Computed values

SnSSe (#11), 2D form, 1-layer slab / HSE06@PBE / E$_{vac}$ − E$_{VBM}$: 6.6 eV
CdZn$_{2}$Te$_{3}$(100) (#119), slab thickness = 11.0 Å / HSE06@PBE / E$_{vac}$ − E$_{VBM}$: 5.6 eV
ZnPbNP(11$\bar{2}$0) (#156), slab thickness = 3.8 Å / PBE+D3(BJ) / E$_{vac}$ − E$_{VBM}$: 5.3 eV
SiO$_{2}$, (001)-oriented slab, ~7 Å thick, outermost O replaced by S / PBE+D3 / E$_{vac}$ − E$_{VBM}$: 7.1 eV
thortveitite-type In2Ge2O7 (C2/m), (110) surface, 5.3 Å film / optB86b-vdW / E$_{vac}$ − E$_{VBM}$: 7.6 eV
KI (Pm-3m), (110) surface, 9.2 Å film / PBE+D4 / E$_{vac}$ − E$_{VBM}$: 5.0 eV [lab value: KI (Fm-3m): ionisation energy = 7.3 eV (photoemission threshold)]
Cd2SSe (P3m1), (11-20) surface, 4.2 Å film / DFT (PBE) / E$_{vac}$ − E$_{VBM}$: 6.0 eV
CdPbSSe(11$\bar{2}$0) (#160), slab thickness = 8.2 Å / DFT (PBE) / E$_{vac}$ − E$_{VBM}$: 4.8 eV
MgO(110), slab thickness = 14.9 Å / HSE06@PBE / E$_{vac}$ − E$_{VBM}$: 6.0 eV [lab value: MgO (Fm-3m): ionisation energy = 9.1 eV (UPS)]
layered hexagonal AlN(11$\bar{2}$0), slab thickness = 9.9 Å / DFT (PBEsol) / E$_{vac}$ − E$_{VBM}$: 4.7 eV [lab value: AlN (P63mc): ionisation energy = 9.5 eV (air-exposed epitaxial film, unchanged after sputter and anneal, synchrotron ARUPS)]
ZnSiN$_{2}$(11$\bar{2}$0) (#156), slab thickness = 9.2 Å / RPBE / E$_{vac}$ − E$_{VBM}$: 4.8 eV
BaBiS$_{2}$F, 2D form / HSE06@PBE / E$_{vac}$ − E$_{VBM}$: 5.8 eV
In$_{2}$Ga$_{2}$AlSb$_{5}$(11$\bar{2}$0) (#160), slab thickness = 9.0 Å / revTPSS / E$_{vac}$ − E$_{VBM}$: 4.7 eV
Mg$_{3}$STe$_{2}$(11$\bar{2}$0) (#164), slab thickness = 6.0 Å / hybrid DFT (HSE06) / E$_{vac}$ − E$_{VBM}$: 4.9 eV
Ga$_{2}$TeSe (#186), 2D form, 2-layer / optB88-vdW (remark: doubtful) / E$_{vac}$ − E$_{VBM}$: 5.0 eV
wurtzite GaP(10$\bar{1}$0), slab thickness = 9.9 Å / HSE06@PBE / E$_{vac}$ − E$_{VBM}$: 5.6 eV [lab value: GaP (F-43m): ionisation energy = 6.01 eV]
alpha-GeSe (Pnma), sheet, 2 layers / SCAN / E$_{vac}$ − E$_{VBM}$: 4.7 eV [lab value: GeSe (orthorhombic layered, Pnma): ionisation energy = 5.48 eV (XPS)]
SnF2 (P41212), (001) surface, 6.3 Å film / DFT (LDA) / E$_{vac}$ − E$_{VBM}$: 5.6 eV
SnGe(10$\bar{1}$0) (#164), H-terminated 3.7 Å slab / DFT (PBEsol) / E$_{vac}$ − E$_{VBM}$: 4.5 eV
GeSi$_{3}$(11$\bar{2}$0) (#156), H-terminated 5.8 Å slab / DFT (PBE) / E$_{vac}$ − E$_{VBM}$: 5.2 eV
ZrTiO$_{4}$(100) (#119), slab thickness = 3.9 Å / hybrid DFT (HSE06) / E$_{vac}$ − E$_{VBM}$: 8.3 eV
In$_{2}$AlP$_{2}$Sb(100) (#44), slab thickness = 8.4 Å / HSE06@PBE / E$_{vac}$ − E$_{VBM}$: 5.3 eV
CuPt-ordered InGaP$_{2}$(11$\bar{2}$0) (#160), slab thickness = 4.0 Å / DFT (r2SCAN) / E$_{vac}$ − E$_{VBM}$: 5.8 eV
monoclinic LaTaO$_{4}$(001) (#14), slab thickness = 3.8 Å / DFT (PBE) / E$_{vac}$ − E$_{VBM}$: 5.8 eV
AlB2N3 (Imm2), (100) surface, 6.8 Å film / HSEsol / E$_{vac}$ − E$_{VBM}$: 6.5 eV
SnPt$_{2}$S$_{2}$Te$_{3}$Se, 2D form / DFT (PBEsol) (remark: doubtful) / E$_{vac}$ − E$_{VBM}$: 5.3 eV
Si$_{5}$C$_{3}$Ge$_{2}$(100) (#5), slab thickness = 11.4 Å / RPBE / E$_{vac}$ − E$_{VBM}$: 4.4 eV
SnGe3 (P-3m1), (10-10) surface, 7.2 Å film, hydrogen-capped / DFT (PBEsol) / E$_{vac}$ − E$_{VBM}$: 4.4 eV
CsSbF$_{6}$(11$\bar{2}$0) (#148), slab thickness = 11.3 Å / HSE06@PBE / E$_{vac}$ − E$_{VBM}$: 11.3 eV
GeTiO$_{3}$, 2D form / DFT (LDA) / E$_{vac}$ − E$_{VBM}$: 5.8 eV
CdHg4Se5 (I-4m2), (100) surface, 4.4 Å film / r²SCAN+D3(BJ) / E$_{vac}$ − E$_{VBM}$: 5.7 eV
zinc-blende CdO(110), slab thickness = 3.6 Å / DFT (PBEsol) / E$_{vac}$ − E$_{VBM}$: 5.8 eV